We ran HSE06@PBE on hieratite (K2SiF6) (at 9 GPa) and found that its computed smallest direct gap is 11.11 eV. Experiment gives K2SiF6 (Fm-3m) at ambient pressure an optical gap of 9.6 eV (powder, 7.3 K, exciton peak in synchrotron VUV luminescence excitation spectrum). When LaH3 [Fm-3m] is calculated with DFT-HSE06, the computed smallest direct gap is 0.434 eV. Experimentally, it has an optical gap of 1.87 eV. When ilmenite-type MgGeO3 [R-3] (at 12 GPa) is calculated with BLYP, the computed smallest direct gap is 4.593 eV. When MgGeO3 (Pbca) at ambient pressure is measured, the optical gap is 5.68 eV (polycrystal, 295 K, diffuse reflectance). We ran DFT-PBEsol on ε-FeSi [P213] (at 6 GPa) (remark: doubtful: the gap is so narrow that the bands may be crossed or inverted) and found that its computed smallest direct gap is 0.151 eV. In experiments on FeSi (P213) at ambient pressure, the smallest direct gap is 0.08 eV (single crystal, 4.2 K, infrared reflectivity and THz spectroscopy).